Tl3VS4 in I-43m was studied in HSE06, where its calculated Eg equals 2.94 eV. As measured, it has a band gap of 1.8 eV.

Within PBEsol, wurtzite BP in P63mc (-0.8% uniaxial strain along [0001]) is found to have a softest optical mode frequency at q = 0 (negative if unstable) of 207.0 1/cm, a lattice thermal conductivity (κxx + κyy + κzz)/3 at 300 K of 467.3 W/(m·K), a κL perpendicular to c at 300 K of 493.8 W/(m·K), a κph ∥ c at 300 K of 414.4 W/(m·K) and a lattice thermal conductivity (κxx + κyy + κzz)/3 at 300 K with one isotope per element of 511.3 W/(m·K). In the lab, unstrained BP (F-43m) shows a thermal conductivity of 350 W/(m K) (300 K) and a thermal conductivity of 490 W/(m K). In the lab, unstrained BP (zincblende, F-43m) shows a thermal conductivity of 4.6 W/(cm K).

Within PBEsol, V3Cu4 in P6/mmm is found to have a softest optical mode frequency at q = 0 (negative if unstable) of 103.4 1/cm, a phonon resistivity ρph perpendicular to c at T = 300 K of 34.75 μΩ-cm, a ρc (phonon-limited, 300 K) of 53.55 μΩ-cm, a dimensionless electron–phonon coupling λel-ph of 0.805 and an average distance an electron travels between collisions at 300 K of 3.247 nm.

Within HSE06, monoclinic Cd4Mg2Se3STe2 in #5 is found to have an enthalpy of formation of -0.89 eV atom⁻¹.